Computed values

According to HSE06, Mn2SbBi (space group R-3m) (remark: without LO-TO splitting) has a highest zone-center phonon frequency of 164 cm⁻¹.
According to B1WC, SNF3 (space group #62) has a theoretical band gap of 5.9 eV.
According to r2SCAN, CaLaAuSSe2 (space group Cmcm) (at 8 GPa) has a lattice constant a of 3.995 Å, a lattice constant b of 12.88 Å, a lattice constant c of 10.39 Å, a density of 7.027 g/cm³, a mean distance to the nearest neighbour of 2.643 Å and a shortest distance from Au to its first shell of neighbours of 2.532 Å.
According to rev-vdW-DF2+SOC, CeHI2 (space group #194) has a net magnetic moment of 0.2 μB per atom.
At the r2SCAN level, LaRuSi2 (space group #63) shows an elastic Debye temperature of 410.0 K.
According to LDA, Co4Pt6Ni2CuAu3 (space group #1) (remark: doubtful: it includes the strain energy of another functional's geometry) has a formation energy of 0.1 eV per atom.
At the r2SCAN level, Ti4MnAg3 (space group #123) shows a theoretical band gap of 0.0 eV.
At the PBEsol level, Zn3CuS4 (space group P-43m) shows a bulk modulus of 81 GPa.
At the PBEsol level, Li2O (space group #225) shows a bulk modulus of 84 GPa. Experiment gives it a bulk modulus of 82 GPa (300 K, from elastic constants by inelastic neutron scattering).
At the PBEsol level, UAs (space group #221) shows a bulk modulus of 112 GPa. When it is measured, the bulk modulus is 121.6 GPa (8-coordinate, high-pressure phase).
According to MVS, ZrMnZn3Hg (space group R3m) has a density of states within about 0.2 eV of the Fermi level of 0.542 states/eV per atom, a spin polarisation near the Fermi level of -19.38 % and a largest spin moment on one atom of 3.729 μB.
According to SevenNet-0 (machine-learned potential), Li2Ga2SiS6 (space group #9) has a formation energy of -0.9 eV per atom.